Calculated properties

1. AlZnScO₄ (R3m): rigid-ion Morse (force field) (remark: without LO-TO splitting) top zone-centre optical mode 795 1/cm
2. ordered AlAs₀.₅P₀.₅ (P3m1), -1.5% biaxial strain in the (10-10) plane: GW (G0W0 from PBE) calculated VBM–CBM gap 2.15 eV
3. Al₂GaBAs₄ (Pmm2): MACE-MPA-0 (machine-learned potential) Debye temperature derived from elastic moduli 341.0 K
4. AgKO (P6₃/mmc): PBEsol ρ_calc 4.880 g/cm3, mean NN distance 2.520 Å, a 3.868 Å, unit-cell parameter c 8.562 Å, mean distance between the silver site and the 3 closest atoms 2.233 Å [measured: AgKO (tetragonal, I-4): density 4.04 g/cm³ (X-ray density)]
5. SnZnCdO₄ (Imma): MACE-MPA-0 (machine-learned potential) enthalpy of formation -1.44 eV/atom
6. Ga3Al2P4As (R3m): PBE a 3.926 Å, unit-cell parameter c 48.09 Å, ρ_calc 3.584 g/cm3, mean NN distance 2.393 Å
7. SnInAg (F4̄3m): PBEsol density of states within about 0.2 eV of the Fermi energy 0.310 states/eV per atom, average Fermi velocity 9.734 10⁵ m/s, second-order elastic constant C11 50.96 GPa, second-order elastic constant C12 54.76 GPa, second-order elastic constant C44 -4.31 GPa
8. Si₅O₆ (P2₁/c): rev-vdW-DF2 mean distance between the Si site and its first-shell neighbors 1.804 Å
9. VN (P6̄m2), on the lattice of TaN: PBEsol (remark: doubtful) density of states within about 0.2 eV of the Fermi energy 0.188 states/eV per atom
10. ScTlS2 (P63/mmc), +2.4% biaxial strain in the (10-10) plane: PBE direction-averaged hole mass mh (harmonic mean) 0.366 m_0, strain energy Es 8.086 meV per atom, direction-averaged in-plane stress σip (positive for tension) 2.288 GPa
11. hexagonal perovskite NiRbCl₃: PBE maximum spin magnetic moment on a single atom 1.457 μ_B [measured: ordered moment 1.3 μB (for Ni, neutron diffraction)]
12. beta-Ti: PBE a 3.250 Å, ρ_calc 4.632 g/cm3, mean NN distance 2.814 Å [measured: a = 3.32 Å (bcc), density 4.35 g/cm³ (β, high-temperature phase, first solid formed on freezing)]
13. PtMn₃ (P6₃/mmc), +4.5% uniaxial strain along [1-100]: LDA volume per atom 11.5 Å^3/atom [measured: unstrained PtMn3 (Pm-3m): volume 14.08 Å³/atom (diffraction)]
14. NbCoO₄ (Cmmm): PBE density of states within about 0.2 eV of the Fermi energy 0.341 states/eV per atom
15. BiIn₂ (P6/mmm): PBE a 5.593 Å, unit-cell parameter c 3.273 Å, ρ_calc 8.216 g/cm3, mean NN distance 3.244 Å [measured: a = 5.5, c = 3.29 Å (C32, disordered)]
16. MgZn3O4 (P3m1): RPBE (remark: doubtful: the differences between the cells may be largely numerical noise or rounding) direction-averaged hole mass mh (harmonic mean) 0.876 m_0
17. InGaAsSb (P3m1): HSE06 calculated minimum direct energy gap 0.263 eV
18. Mo₃Nb₃C₂N₄ (P3̄m1): PBE density of states within about 0.4 eV of the Fermi energy 0.461 states/eV per atom
19. cubic TaKO₃: PBEsol calculated minimum direct energy gap 2.663 eV [measured: smallest direct gap 4.35 eV (single crystal, spectroscopic ellipsometry)]
20. TiO₂-II (Pbcn): r2SCAN calculated VBM–CBM gap 2.98 eV [measured: TiO2 (Pbcn): optical gap 3.18 eV (nanostructure, roughly, taken as an indirect gap, at an unstated temperature, by EELS and diffuse reflectance, on a nanocrystalline powder)]
21. Sb₂STe₂ (R3m), +2.25% biaxial strain in the (0001) plane, other dimensions held: PBE+D3(BJ) mean NN distance 2.928 Å, shortest center-to-vertex distance in the Sb coordination polyhedron 2.757 Å, longest Sb bond length in the first coordination shell 3.211 Å
22. Ti₂ZrBa₃O₉ (P4mm), +1% uniaxial strain along [100]: MACE-MPA-0 (machine-learned potential) volume per atom 14.0 Å^3/atom
23. HfZrTi2Ir4Si4 (Pm), +3% shear strain between [100] and [010]: PET-MAD-S 1.6 (machine-learned potential) strain energy Es 3.953 meV per atom, shear stress τ 2.836 GPa
24. Cr₂MgO₄ (Cmc2₁), +1% uniaxial strain along [001]: LDA calculated VBM–CBM gap 1.05 eV [measured: Cr2MgO4 (Fd-3m): optical gap 1.95 eV (nanostructure, diffuse reflectance)]
25. moissanite-6H (SiC), started as P63mc: PBE ρ_calc 3.172 g/cm3, mean NN distance 1.895 Å, a 3.095 Å, unit-cell parameter c 15.19 Å, minimum pair distance r_min around Si sites 1.894 Å [measured: density 3.21 g/cm³ (6H, calculated from cell, X-ray), a = 3.081, c = 15.117 Å (6H)]
26. Pb3Cl5Br (Cmc21), at 4.5 GPa: HSE06@PBE calculated minimum direct energy gap 3.795 eV
27. In₃PAs₂ (Pmm2): PBEsol enthalpy of formation -0.19 eV/atom
28. Al₆P₂As₃Sb (Cm): PBE average electron effective mass 0.33 m_0
29. rock-salt NbC (Fm3̄m): PBE second-order elastic constant C44 170.8 GPa, Poisson's ratio (Hill) 0.222, longitudinal sound speed in the polycrystalline material 8.650 km s⁻¹, shear sound speed (polycrystalline) 5.170 km s⁻¹, Debye temperature derived from elastic moduli 761.1 K [measured: C44 150 GPa (rock salt, single crystal), Poisson's ratio 0.22 (cubic, 293 K), Debye temperature 740 K (NaCl type, from elastic constants)]
30. ordered In₀.₄Ga₀.₆Sb (R3m), +1% biaxial strain in the (0001) plane: SevenNet-l3i5 (machine-learned potential) volume per atom 33.1 Å^3/atom
31. Ru₂BaSrO₆ (Fm3̄m): r2SCAN (remark: doubtful) magnetization M 0.48 μB/atom
32. spinel Al₂CdO₄, +1.6% uniaxial strain along [001], other dimensions held: PBEsol lowest optical phonon frequency at Γ (imaginary shown as negative) 133.8 1/cm, average high-frequency dielectric constant 3.781, isotropically averaged refractive index n(λ → ∞) 1.945, extraordinary minus ordinary refractive index 0.007